DFT results

Within r2SCAN+U, β-FeMoO4 (space group C2/m) is found to have a net moment per magnetic atom from an unconstrained noncollinear calculation of 0.00 Bohr magnetons.

The (112) surface of LaNiIn4 (space group Cmcm) (no spin) was studied in DFT (r2SCAN), where its E_vac − EF equals 3.95 eV.

Within hybrid DFT (HSE06), SrBPO5 (space group P3121) is found to have a net spin moment of 0.00 μ_B/atom.

Cs3AsS4 (space group I-43m) was studied in derived from AFQMC on cohesion (with the RPA's size correction), where its correlation component E_coh^corr of the cohesive energy equals 1.42 eV per atom.

A (1 0 0)-oriented surface of monoclinic Ni7Pd3 (space group No. 12) was studied in DFT (r2SCAN), where its E_vac − EF equals 4.39 eV.

tetragonal Pt12Si5 (space group No. 87) was studied in DFT (r2SCAN), where its average volume per atom equals 14.8 Å^3/atom.

monoclinic K2NaAlO3 (space group No. 12) was studied in DFT (r2SCAN), where its E_form equals -2.19 eV per atom.

ScPd2Ga (space group Fm-3m) was studied in r2SCAN+rVV10, where its E_form equals -0.89 eV per atom.

Within diffusion Monte Carlo on cohesion (with LDA's fixed nodes, against r2SCAN), Sr4Al6O12S (space group I-43m) is found to have a change in cohesive energy on going from DFT to diffusion QMC of -0.01 eV per atom.

Within DFT (r2SCAN), orthorhombic Rb3AuPb4 (space group No. 59) is found to have a ρ_calc of 6.41 g cm⁻³, an energy relative to competing phases of -37 meV/atom and an atomization energy per atom of 2.48 eV per atom.

triclinic LaNiO2(O2) (space group No. 2) was studied in r2SCAN+U, where its shear elastic modulus equals 45 GPa and its modulus of elasticity equals 119 GPa.

Within DFT (r2SCAN), the (100) surface of Mg4TeSe2S (space group P-4m2) is found to have a surface energy of 0.50 J/m².

The (100) surface of P (space group C2/m) was studied in r2SCAN+rVV10, where its ionization potential (IP) equals 6.27 eV.

Within r2SCAN+DMFT at 600 K with J = 0.6 eV and a fixed double counting, paramagnetic, orthorhombic MnCo4Al3 (space group No. 47) (j: 0.6, double counting: fixed, bands: r2scan, kelvin: 600) is found to have a band gap of the paramagnetic state from DMFT of 0.0 eV, a largest dynamically screened local magnetic moment along a single axis in the paramagnetic phase (DMFT) of 2.96 Bohr magnetons and a maximum instantaneous local moment along a single axis (DMFT) of 3.243 Bohr magnetons.

antiperovskite tetramanganese nitride was studied in DFT (r2SCAN), where its average volume per atom equals 12.5 Å^3/atom. As measured, it has a volume of 11.57 Å³/atom (diffraction).

Within r2SCAN+U, trigonal RbAg2FeV2O8 (space group No. 147) is found to have a ρ_calc of 5.07 g cm⁻³ and an energy relative to competing phases of -12 meV/atom.